HSE06 gives Cd4SeTe3 (space group P3m1) an atomic volume of 33.7 A^3/atom.
r2SCAN predicts that Zn2SnGeO6 (space group R3) has an atomic volume of 10.6 A^3/atom.
vdW-DF2 gives SnGe3 (space group R3m) ((0001) plane strained biaxially by +1%) an atomic volume of 30.4 A^3/atom.
r2SCAN gives YTi2Ir2 (space group Fmmm) an atomic volume of 19.2 A^3/atom.
PET-OMAD-S (machine-learned potential) gives Rb4AuBr2Cl (space group P2/m) an atomic volume of 39.0 A^3/atom.
PET-OMat-S (machine-learned potential) predicts that KNaZn2P2 (space group P4mm) has an atomic volume of 21.8 A^3/atom.
r²SCAN+SOC gives In2SbBi (space group I-42d) an atomic volume of 37.0 A^3/atom.
r2SCAN gives hexagonal molybdenum phosphide (+2.4% uniaxial strain parallel to [1-100]) an atomic volume of 14.6 A^3/atom. Experimentally, unstrained MoP (P-6m2) has a volume of 14.35 Å³/atom (diffraction).
PBEsol predicts that Bi4O7 (space group P-1) (+1% biaxial strain in the (001) plane) has an atomic volume of 15.6 A^3/atom. Measurements on unstrained Bi4O7 (P-1) find a volume of 15.47 Å³/atom (diffraction).
LAK gives half-Heusler MgPtSb ((110) plane strained biaxially by +1%) an atomic volume of 21.5 A^3/atom.
r²SCAN+rVV10 predicts that LiFeZr2O6 (space group R3) has an atomic volume of 11.4 A^3/atom.
PBEsol gives BaIrRhB2 (space group I-4m2) an atomic volume of 17.1 A^3/atom.
PET-OMat-S (machine-learned potential) gives LiCa3Ru2Ga6 (space group R3m) an atomic volume of 18.8 A^3/atom.
PBEsol gives tetragonal strontium molybdate ((100) plane strained biaxially by +1.5%) an atomic volume of 14.6 A^3/atom. As measured, unstrained SrMoO4 (I41/a) has a volume of 14.71 Å³/atom (diffraction).
r2SCAN gives Pb2ZnSnTe4 (space group R3m) an atomic volume of 33.1 A^3/atom.
PET-OMat-S (machine-learned potential) predicts that BaSrAl4S4Se4 (space group C222) (at a pressure of 2 GPa) has an atomic volume of 25.6 A^3/atom.
r2SCAN gives RbSrBi (space group P4/nmm) an atomic volume of 48.1 A^3/atom.
MACE-MPA-0 (machine-learned potential) gives Ta2Nb2AsN3 (space group Pmm2) ((001) plane strained biaxially by -1.6%) (remark: doubtful: it relaxed to a cell whose proportions differ from the given one's by over 8%) an atomic volume of 12.5 A^3/atom.
PET-MAD-S 1.6 (machine-learned potential) predicts that GeSiO4 (space group Cmmm) ((001) plane strained biaxially by -1%) has an atomic volume of 8.4 A^3/atom.
MACE-MPA-0 (machine-learned potential) predicts that Ta2AlW6Ti3 (space group Imm2) has an atomic volume of 16.4 A^3/atom.
LDA gives AlB (space group R3m) an atomic volume of 10.9 A^3/atom.
PBEsol predicts that Cd2SiO4 (space group C2/m) has an atomic volume of 10.8 A^3/atom.
PET-OMat-S (machine-learned potential) predicts that In3AlAs3Sb (space group Pmm2) has an atomic volume of 29.7 A^3/atom.
MS-PBEl gives Ni2CuAl2 (space group P3m1) an atomic volume of 13.1 A^3/atom.
r²SCAN+rVV10 predicts that MnSeF (space group P3m1) has an atomic volume of 17.4 A^3/atom.
PBEsol predicts that rubidium hexachlorotitanate (Rb2TiCl6) (space group P-3m1) has an atomic volume of 26.6 A^3/atom. In the lab, Rb2TiCl6 (Fm-3m) shows a volume of 27.13 Å³/atom (diffraction).
HSEsol predicts that ZrMoZn4 (space group F-43m) has an atomic volume of 14.7 A^3/atom.
MACE-MPA-0 (machine-learned potential) predicts that TaW4Ru (space group Cmm2) has an atomic volume of 16.1 A^3/atom.
PET-OMAD-S (machine-learned potential) predicts that Pt9Cd2In (space group P-3m1) has an atomic volume of 15.8 A^3/atom.
AM05 gives RhNiCuGa (space group F-43m) an atomic volume of 12.1 A^3/atom.
rVV10 gives As4SeS (space group P-1) an atomic volume of 26.3 A^3/atom.
rMS-RPBEl predicts that rhombohedral barium bismuthate (-0.8% uniaxial strain parallel to [0001]) has an atomic volume of 17.1 A^3/atom. Experiment gives unstrained BaBiO3 (R-3) a volume of 16.52 Å³/atom (diffraction).